Crystal	Space group	System	measured	Functional	Remark	Result
MgCdZn2Te4	R3m, no. 160	(11-20) slab, 11.0 Å film	-	DFT (LDA)	-	IP 5.42 eV
Ti2VSe6	C2/m, no. 12	free-standing 2D crystal, 1 layer	-	rVV10	-	energy of cleavage 0.41 J m-2
AlB2-type ScB2	P6/mmm, no. 191	K at the Sc position, 1 in 8	-	vdW-DF3-opt1	doubtful: it includes the strain energy of another functional's geometry	ΔE_sub 6.96 eV
Mn5Si3-type Zr5Si3	-	Ca at the Zr position (15-fold site), 1 in 20	-	DFT (PBEsol)	-	ΔE_sub 1.35 eV
BaSr2Ag6	P6/mmm	(10-10) surface, 21.4 Å film	-	DFT (LDA)	-	workfunction 3.17 eV
Mg2HfGa5	C2/m, no. 12	Sn at the Ga position (next to 8 Ga and 4 Hf), 1 in 20	-	BEEF-vdW	-	near-Fermi-level density of states (DOS, window half-width ≈ 0.4 eV) 0.392 states/eV per atom
Nb3V8Mo	P3m1, no. 156	Ta at the Nb position (next to 4 Nb and 12 V), 1 in 9	-	HSE12s	-	near-Fermi-level density of states (DOS, window half-width ≈ 0.4 eV) 0.593 states/eV per atom
Li4Nb4S7O	Cm, no. 8	-	-	SOGGA	doubtful: it includes the strain energy of another functional's geometry	E_f -1.45 eV/atom
BaInP	-	(100)-oriented film, about 8 Å thick (on the ordered crystal's own axes), with Sr for the outermost Ba	-	BEEF-vdW	-	calculated bandgap energy 0.00 eV
Co3NiB4	Cm	-	-	hybrid DFT (HSE06)	-	calculated bandgap energy 0.00 eV
Rh3Ga	Pm-3m, no. 221	(111) slab, 8.8 Å film	-	r²SCAN+SOC	-	near-Fermi-level density of states (DOS, window half-width ≈ 0.2 eV) 1.142 states/eV per atom
TaSe2	Cmce	sheet, 1 layer	TaSe2 (P63/mmc): work function = 5.5 eV (film, 4 layers, in-situ ultraviolet photoemission)	rVV10	-	workfunction 5.50 eV
Mg5Ta3N8	R-3m	neutral Mg vacancy (site 1 of 3), 32-atom cell	-	HISS	-	near-Fermi-level density of states (DOS, window half-width ≈ 0.4 eV) 0.000 states/eV per atom
Mg2RuPt9	P4/mmm, no. 123	-	-	rev-vdW-DF2	-	near-Fermi-level density of states (DOS, window half-width ≈ 0.4 eV) 0.969 states/eV per atom
Mn3Sn	P63/mmc, no. 194	-	-	hybrid DFT (HSE06)	-	magnetic moment per atom 2.64 μ_B/atom
NbRh2Cu	P4/mmm, no. 123	Pd at the Cu position, 1 in 8	-	DFT (r2SCAN)	-	near-Fermi-level density of states (DOS, window half-width ≈ 0.4 eV) 0.289 states/eV per atom
BaCuCoF6	C2, no. 5	(100) slab, 11.2 Å film	-	DFT (PBEsol)	-	average nearest-neighbour interatomic distance 1.989 Å; geometric slab thickness excluding atomic radii 10.40 Å; shortest interatomic distance 1.853 Å
MgGa5O8	F-43m, no. 216	-	-	DFT (r2SCAN)	-	near-Fermi-level density of states (DOS, window half-width ≈ 0.4 eV) 0.083 states/eV per atom
AgAlSiO4	I-4, no. 82	Sn at the Al position, 1 in 5	-	DFT (PBEsol)	doubtful	cell spin magnetic moment 0.469 μ_B; largest local spin magnetic moment μ_spin 0.108 μ_B
Y5AuSe4	I4/m, no. 87	(100) slab, 4.5 Å film	-	DFT (r2SCAN)	-	specific surface energy 0.99 J m-2
Fe4Sn3Ge	P4/mmm, no. 123	-	-	DFT (r2SCAN)	-	near-Fermi-level density of states (DOS, window half-width ≈ 0.4 eV) 0.660 states/eV per atom
omega-phase Ti	-	substitutional W (11-fold site), 1 in 48	-	vdW-DF2	-	near-Fermi-level density of states (DOS, window half-width ≈ 0.4 eV) 1.274 states/eV per atom
HfTi9Ge6	P312, no. 149	neutral Ti monovacancy (site 4 of 4), 32-atom cell, from the pure elements	-	optB86b-vdW	doubtful: it includes the strain energy of another functional's geometry	formation enthalpy 2.26 eV
MgCd4S2Te3	R3m, no. 160	(11-20) slab, 8.8 Å film	-	PET-OMAD-S+D3(BJ) (machine-learned potential)	-	specific surface energy 0.47 J m-2
Co6Al5Ge	Cmmm, no. 65	(010) slab, 6.0 Å film	-	BEEF-vdW	doubtful: it includes the strain energy of another functional's geometry	specific surface energy 2.08 J m-2
TiNbPdZn	P4mm, no. 99	neutral Zn on the Nb site, 32-atom cell	-	r²SCAN+D3(BJ)	-	near-Fermi-level density of states (DOS, window half-width ≈ 0.4 eV) 0.695 states/eV per atom
perovskite YTiO3	Pnma, no. 62	Si at the O position (4-fold site), 1 in 24	undoped YTiO3 (Pnma): band gap = 1.0 eV (Mott gap, approximate)	r²SCAN+D3(BJ)	-	calculated widest DOS gap near the Fermi level EF 0.947 eV; calculated HOMO-LUMO gap 0.017 eV
KBO2	R-3c	-	-	DD-r²SCANH	-	calculated widest DOS gap near the Fermi level EF 8.477 eV; calculated HOMO-LUMO gap 8.477 eV
CaMgSbI	R-3m	sheet, 1 layer	-	PBEsol+D3	-	IP 5.12 eV
sellaite (MgF2)	-	(001) slab, 13.8 Å film	bulk MgF2 (P42/mnm): optical gap = 11.8 eV (single crystal, approximate one-photon absorption edge)	HSE12	-	calculated bandgap energy 8.67 eV
HfTiSi2O8	Immm, no. 71	-	-	hybrid DFT (HSE06)	-	a-axis lattice constant 5.735 Å; b 6.248 Å; c-axis lattice parameter 6.416 Å; crystallographic density Dx 5.930 g/cm³; average nearest-neighbour interatomic distance 1.831 Å; shortest interatomic distance 1.781 Å
hexagonal InGaO3	P63/mmc	Ta substituting for Ga, 1 in 6	-	DFT (PBEsol)	doubtful: the k-mesh, or the interpolation on it, may be too coarse	cell spin magnetic moment 0.183 μ_B; largest local spin magnetic moment μ_spin 0.040 μ_B